orthorhombic Mn₂STe (Pmc2₁) by r2SCAN → magnetic moment per atom 2.50 μB/atom
tetragonal Ta₂Zn₃Zr (P4/mmm) by TM → calculated electronic band gap 0.00 eV
AsCl5 (P63/mmc), on the lattice of SbCl5 by r2SCAN+D3(BJ) → electron effective mass 0.61 m_0
post-aragonite CCaO₃ by HSE06 → calculated electronic band gap 6.28 eV
tetragonal Cs₃MnO₄ (I4̄2m), keeping the Cs₃ReO₄ lattice by PBEsol+U → largest single-site spin moment (m_max) 1.824 Bohr magnetons
trigonal GeSi₅ (P3m1), [112̄0] axis strained uniaxially by +1.2% by Tersoff (force field) → strain energy per atom 1.300 meV per atom, σ_uniaxial (tensile > 0) 1.707 GPa
Ga4C2SSe (I-4) by MS2 → electron effective mass 0.26 m_0
orthorhombic P₂SiZn (Pna2₁), [100] axis strained uniaxially by -0.75% by r2SCAN → energy at which optical absorption first reaches 10 per micrometre 2.981 eV, optical reflectivity at a wavelength of 589 nm 30.65 %, index of refraction n for 589 nm light 3.480, extinction coefficient κ (λ = 589 nm) 0.001, index of refraction n for 193 nm light 1.783, extinction coefficient κ (λ = 193 nm) 2.747; vs measured: unstrained P2SiZn (I-42d): refractive index 3.31 (at 600 nm, in the basal plane, 300 K)
1T-SnSe2 (P-3m1), +1.5% biaxial strain in the (10-10) plane, other dimensions held by r2SCAN+rVV10 → calculated E_g (direct) 1.427 eV; vs measured: unstrained SnSe2 (CdI2 type, P-3m1): smallest direct gap 1.62 eV (single crystal, 300 K, forbidden direct transitions, optical absorption edge)
tetragonal CoSn₂ (I4/mcm), [100] axis strained uniaxially by +1% by PBEsol → average volume per atom 17.8 Å³/atom; vs measured: unstrained CoSn2 (I4/mcm): volume 18.42 Å³/atom (diffraction)
orthorhombic AgAuCuIn (Pmm2) by SOGGA11 → formation energy -0.07 eV per atom
tetragonal Ge₂NiPd₂W (P4̄m2), under 6 GPa pressure by PBEsol → average volume per atom 14.2 Å³/atom